Simulation summary

According to HSE, β-BaZr(PO₄)₂ has a theoretical band gap Eg of 5.66 eV.
According to r²SCAN+rVV10, Y4C5 (space group Pbam) has a theoretical band gap Eg of 0.00 eV.
According to HSE, Sr₁₅Cu₈PdO₂₄ (space group C2, monoclinic) has a theoretical band gap Eg of 2.18 eV.
At the r²SCAN+U level, Li₃Ti₂V₃O₁₀ (space group P1̄, triclinic) shows a theoretical band gap Eg of 1.37 eV.
According to GW (G₀W₀@r²SCAN), orthorhombic BiSbSe₃ (space group Pnma, orthorhombic) (start: r²SCAN) has a theoretical band gap Eg of 1.38 eV.
At the r²SCAN+rVV10 level, Cs3(CO3)Cl (space group Pnma) shows a theoretical band gap Eg of 3.19 eV.
According to HSE06 with spin-orbit coupling, Hg2Cd2ZnSe5 (space group I-4m2) has a theoretical band gap Eg of 0.66 eV.
At the HSE level, BaMg₂Cl₆ (space group P3̄1m, trigonal) shows a theoretical band gap Eg of 6.95 eV.
At the r²SCANh level, La₇Ti₈RuSb₈O₄₈ (space group P312, trigonal) shows a theoretical band gap Eg of 2.32 eV.
According to HSE, TlMnTeO₆ (space group P312, trigonal) has a theoretical band gap Eg of 0.00 eV.
At the HSE level, AcBi3S6 (space group P21/m) shows a theoretical band gap Eg of 1.91 eV.
According to r²SCANh, Ag₁₆Zn₈HfSi₇O₃₂ (space group P1, triclinic) has a theoretical band gap Eg of 1.87 eV.
At the PBE0 level, SrZn₇Hf₈F₄₈ (space group R3̄, rhombohedral) (treated as non-magnetic) shows a theoretical band gap Eg of 9.42 eV.
At the HSE level, Li3Fe2CrO6 (space group C2/m) shows a theoretical band gap Eg of 2.65 eV.
According to r²SCAN, CuAl₅Se₈ (space group F4̄3m, cubic) has a theoretical band gap Eg of 1.13 eV.
According to HSE, HoSbTe3 (space group R-3m) (remark: 4f levels left out) has a theoretical band gap Eg of 1.08 eV.
According to HSE, BaBi₂O₆ (space group P3̄1m, trigonal) has a theoretical band gap Eg of 2.85 eV. When BaBi2O6 (P-31m) is measured, the optical gap is 2.6 eV (diffuse reflectance).
At the HSE level, Pb₈Te (space group R3̄m, rhombohedral) shows a theoretical band gap Eg of 0.00 eV.
According to HSE, LiGeTe₂ (space group P1̄, triclinic) has a theoretical band gap Eg of 1.07 eV.
At the GW (G₀W₀@r²SCAN) level, Mg₃Cd₈SnTe₁₂ (space group P1, triclinic) (start: r²SCAN) shows a theoretical band gap Eg of 1.39 eV.
According to rev-vdW-DF2, NaTbSe2 (space group I41/amd) (remark: 4f levels left out) has a theoretical band gap Eg of 1.58 eV.
At the GGA-PBEsol level, V₃GaC₂ (space group P6₃/mmc, hexagonal) shows a theoretical band gap Eg of 0.00 eV.
According to HSE, cesium osmiamate (space group Pnma, orthorhombic) has a theoretical band gap Eg of 4.31 eV.
According to HSE, Ge7OsTe16 (space group I-4) has a theoretical band gap Eg of 0.54 eV.
At the r²SCANh level, ordered Zn₂Ta₀.₁₂₅Nb₀.₈₇₅N₃ (space group Pm, monoclinic) shows a theoretical band gap Eg of 3.08 eV.
At the HSE level, Y₃SnTe₂ (space group C2/c, monoclinic) shows a theoretical band gap Eg of 0.00 eV.
According to r²SCAN+rVV10, Hf2CSe (space group P63/mmc) has a theoretical band gap Eg of 0.00 eV.
According to r²SCANh, Zn2GeO4 (space group R-3) has a theoretical band gap Eg of 3.73 eV. In the lab, Zn2GeO4 (R-3) shows a band gap of 4.68 eV.
According to HSE, NaErP2S6 (space group P-31c) (remark: 4f levels left out) has a theoretical band gap Eg of 3.61 eV.
At the r²SCAN level, cesium superoxide (space group C2/m, monoclinic) shows a theoretical band gap Eg of 0.33 eV.
At the HSE level, pyrite-type magnesium ditelluride (space group Pa3̄, cubic) shows a theoretical band gap Eg of 1.87 eV.
According to r²SCAN+rVV10, FeSi-type RuGe has a theoretical band gap Eg of 0.19 eV. In experiments on it, the band gap is 0.15 eV (B20 cubic, ceramic, electrical resistivity).